tetragonal Al2Pt2Eu [I4/mmm] by the Hubbard-I limit (on PBEsol, with multiplets scaled to measurement) → f ion's valence in the Hubbard-I limit 2
monoclinic PtLi2S3 [C2/m] by r2SCAN → formation energy -0.93 eV per atom
orthorhombic SrRbCl3 [Pnma] by the Bethe-Salpeter equation (on r²SCAN's bands) → binding energy of the lowest singlet exciton by the Bethe-Salpeter equation 0.990 eV, height of the first bright exciton above the lowest singlet 19 meV, separation of the lowest singlet from the first that isn't dark 19 meV
Sr3NiInO6 [R-3c] by r2SCAN (remark: the magnetic order is undecided) → largest atomic moment 0.95 μB, magnetisation 0.08 T, size of the spin polarisation at Fermi level 100 %
orthorhombic NH4Sn2I5 [I222] by HSE06 → computed band gap 1.05 eV
cubic CoKCl3 [Pm-3m] by r²SCAN+rVV10 → density 3.00 g/cm³, cohesive energy 3.48 eV/atom
orthorhombic Sn3Au3K [Pmmn] by PBE → net magnetic moment 0.00 μB per atom
tetragonal RhCaBaH5 [P4/nmm] by r2SCAN → density 4.25 g/cm³, energy above competing phases 15 meV/atom, cohesive energy 3.30 eV/atom
tetragonal Lu2O7Se2 [P42/ncm] by HSE06 → volume 12.7 Å³ per atom
monoclinic TaRuNa2O6 [P21/c] by r2SCAN → largest altermagnetic splitting 0.14 eV, mean altermagnetic splitting 0.019 eV, lead of the best altermagnetic order over the best other 2.0 meV per magnetic atom
TiTaSi [P4/nmm] by r2SCAN → largest atomic moment 0.36 μB, magnetisation 0.00 T, size of the spin polarisation at Fermi level 0.0 %, lead of parallel spins over the best other order -10 meV per magnetic atom
cubic TlLiCs2F6 [Fm-3m] by HSE06 → computed band gap 5.53 eV
monoclinic Co2PO4F [C2/m] by r²SCAN+U+rVV10 → density 3.87 g/cm³, energy above competing phases 57 meV/atom
rhombohedral Pm4S3 [R-3m], element: F by r²SCAN+rVV10 → size of the change of volume for each F atom added 2.1 Å³
CsRbPd2F6 [P4/mmm] by r²SCAN+rVV10 → density 5.66 g/cm³, energy above competing phases -2 meV/atom, cohesive energy 3.76 eV/atom
monoclinic Au2PdCl4 [C2/m] by r²SCAN+rVV10 → formation energy -0.46 eV per atom
orthorhombic CuLiK2O2 [Fmmm] by r2SCAN → net magnetic moment 0.00 μB per atom
rutile-type VF2 by r²SCAN+rVV10 → formation energy -3.06 eV per atom
cubic MoFeO4 [F-43m] by r2SCAN → largest atomic moment 3.36 μB, magnetisation 0.31 T, lead of parallel spins over the best other order 27 meV per magnetic atom
hexagonal RhNaGeO4 [P-6] by r²SCAN, quasi-harmonic to first order → mean linear thermal expansion at 300 K by r2SCAN 8.6 10⁻⁶/K, mean linear thermal expansion from 300 to 1000 K by r2SCAN 10.4 10⁻⁶/K, mean Grüneisen parameter at 300 K by r2SCAN 1.37, thermal pressure coefficient at 300 K by r2SCAN 4.13 MPa/K
Sr(OH)F [P-421m] by r²SCAN+rVV10 → formation energy -2.86 eV per atom
HfN [P63/mmc] by r2SCAN → density 13.75 g/cm³, cohesive energy 7.49 eV/atom, states at Fermi level 0.10 per eV per atom [experiment: HfN (Fm-3m): density = 14 g/cm³; HfN (NaCl type, Fm-3m): cohesive energy = 7.99 eV per atom]
trigonal GeSbI2 [P3m1] by HSE06 → computed least direct gap 0.69 eV
tetragonal ThBi2O3Se2 [P4/nmm] by HSE06 → computed band gap 1.19 eV